Calculated properties

PET-OMat-S (machine-learned potential) gives ordered Sc<sub>0.5</sub>Al<sub>0.5</sub>N (#166) a cell volume per atom of 10.0 A^3/atom. MACE-MPA-0 (machine-learned potential) gives SrZrO<sub>3</sub> (#62) a cell volume per atom of 14.4 A^3/atom. Experimentally, SrZrO3 (Pnma) has a volume of 13.79 Å³/atom (diffraction). GFN1-xTB (tight binding) gives zinc-blende InP (#216) a cell volume per atom of 26.7 A^3/atom. Experiment gives it a volume of 25.27 Å³/atom (diffraction). SevenNet-0 (machine-learned potential) gives WMo2Si6 (C222) a cell volume per atom of 13.6 A^3/atom. rigid-ion Morse (force field) predicts that ordered Sn<sub>0.25</sub>Si<sub>0.75</sub>O<sub>2</sub> (#5) has a cell volume per atom of 14.8 A^3/atom. PBEsol gives Sc<sub>2</sub>AlGaO<sub>6</sub> (#146) a cell volume per atom of 10.4 A^3/atom. PBEsol gives SnOS (#198) a cell volume per atom of 15.7 A^3/atom. rigid-ion Morse (force field) predicts that Ca<sub>2</sub>SnO<sub>4</sub> (#55) has a cell volume per atom of 13.2 A^3/atom. When it is measured, the volume is 13.02 Å³/atom (diffraction). PBEsol predicts that BiSbAs<sub>2</sub>O<sub>10</sub> (#2) has a cell volume per atom of 14.6 A^3/atom. rev-vdW-DF2 gives PbGe<sub>3</sub>Se<sub>4</sub> (#139) a cell volume per atom of 24.2 A^3/atom. PBE predicts that Ti3Co3SiGe2 (P-6) has a cell volume per atom of 13.5 A^3/atom. MACE-MPA-0 (machine-learned potential) gives InAl<sub>2</sub>GaO<sub>6</sub> (#146) a cell volume per atom of 10.1 A^3/atom.